[PBE] WOs in Pm-3m: mean atomic volume = 15.4 Å^3/atom
[r2SCAN+D4] symclosene (C3O3N3Cl3) in Pbcn: mean atomic volume = 15.8 Å^3/atom
[r2SCAN] zinc blende chromium(III) nitride: mean atomic volume = 10.6 Å^3/atom [experiment: CrN (Fm-3m): volume 8.92 Å³/atom (diffraction)]
[HSE06] rhombohedral potassium hexafluoroarsenate(V): mean atomic volume = 15.1 Å^3/atom [experiment: volume 14.17 Å³/atom (291 K, diffraction)]
[r2SCAN+U] Li2Mn2O5 in C2/m: mean atomic volume = 9.4 Å^3/atom
[r2SCAN+rVV10] RbNiZn4Sb2 in P4/mmm: mean atomic volume = 22.8 Å^3/atom
[HSE06] Hf4Ta2O13 in P1: mean atomic volume = 10.5 Å^3/atom
[r2SCAN] ThRhH6 in P-6: mean atomic volume = 8.4 Å^3/atom
[r2SCAN] LiIrSiO4 in P4122: mean atomic volume = 9.9 Å^3/atom
[r2SCAN+rVV10] Cs3BiSb6 in R3c: mean atomic volume = 46.1 Å^3/atom
[r2SCAN] K2Pd3Se4 in Fddd, ISPIN = 1: mean atomic volume = 25.8 Å^3/atom
[r2SCAN] RbCuHgF6 in F-43m: mean atomic volume = 16.0 Å^3/atom
[r2SCAN+U] rubidium ferrite (RbFeO2) in Pna21: mean atomic volume = 17.2 Å^3/atom [experiment: RbFeO2 (Pbca): volume 16.86 Å³/atom (298 K, diffraction)]
[HSE06] KTaSe3 in C2221: mean atomic volume = 28.7 Å^3/atom
[PBE] Ba2AuP2 in C2/m: mean atomic volume = 30.2 Å^3/atom
[HSE06] Ba2MnTeO6 in Fm-3m: mean atomic volume = 13.9 Å^3/atom [experiment: volume 13.84 Å³/atom (100 K, diffraction)]
[PBE] Cs3Lu2Br9 in P-3m1: mean atomic volume = 39.0 Å^3/atom
[r2SCAN] Nd2ZnGa in P4/mmm: mean atomic volume = 25.1 Å^3/atom
[r2SCAN] MnCr2VSe6 in R-3: mean atomic volume = 21.0 Å^3/atom
[r2SCAN+rVV10] RbCuO in I4/mmm: mean atomic volume = 21.2 Å^3/atom [experiment: volume 22.04 Å³/atom (diffraction)]
[r2SCAN+rVV10] TmAgTe2 in P63mc: mean atomic volume = 30.8 Å^3/atom
[r2SCAN+U] MgNiO(OH)F in P3m1: mean atomic volume = 9.7 Å^3/atom
[r2SCAN] MnNi4Pt in Amm2: mean atomic volume = 11.9 Å^3/atom
[r2SCAN+rVV10] Na2Sr(OH)2S·6H2O in P4mm: mean atomic volume = 9.1 Å^3/atom